Calculated properties

Crystal  Symmetry  Case  Functional  Result  expt.
tetragonal MgHgS₂  P4̄m2  -  GW (G0W0@PBE)  calculated bandgap energy 1.98 eV  -
SiO2  P213  -  PBE+D3(BJ)  V/N 13.6 Å^3/atom  volume 15.29 Å³/atom (diffraction)
cubic CsRbAgInCl₆  F4̄3m  -  PET-MAD-S 1.6 (machine-learned potential)  V/N 28.7 Å^3/atom  -
hexagonal Ta₃RuC₂  P6₃/mmc  -  MACE-MPA-0 (machine-learned potential)  bulk modulus 253 GPa  -
GeSc₂SeTe₃  -  two-dimensional crystal, +1% equibiaxial in-plane strain  DFT-PBE  calculated bandgap energy 0.00 eV  -
trigonal Ga₂TeSe  P3m1  +1.6% biaxial strain in (0001), no Poisson relaxation  HSE06@PBE  calculated bandgap energy 0.69 eV  GaTe0.5Se0.5 (alloy, monoclinic, C2/m): band gap 1.8 eV (nanostructure, photoluminescence)
trigonal W₃TiS₆Se₂  P3m1  -  DFT-PBE  mean density of states in a window of roughly ±0.4 eV centred on EF 0.170 states/eV per atom  -
rocksalt SnS  Fm3̄m  -  DFT-r2SCAN  polycrystalline longitudinal elastic wave velocity vl 4.501 km s⁻¹; polycrystalline transverse sound velocity 2.560 km s⁻¹; θD from the mean sound velocity 291.6 K  SnS (Pnma): longitudinal speed of sound 3715 m/s (ultrasonic pulse echo), transverse speed of sound 1701 m/s (ultrasonic pulse echo); SnS (orthorhombic layer, Pnma): Debye temperature 300 K (calorimetric, three-dimensional Debye fit over narrow temperature range)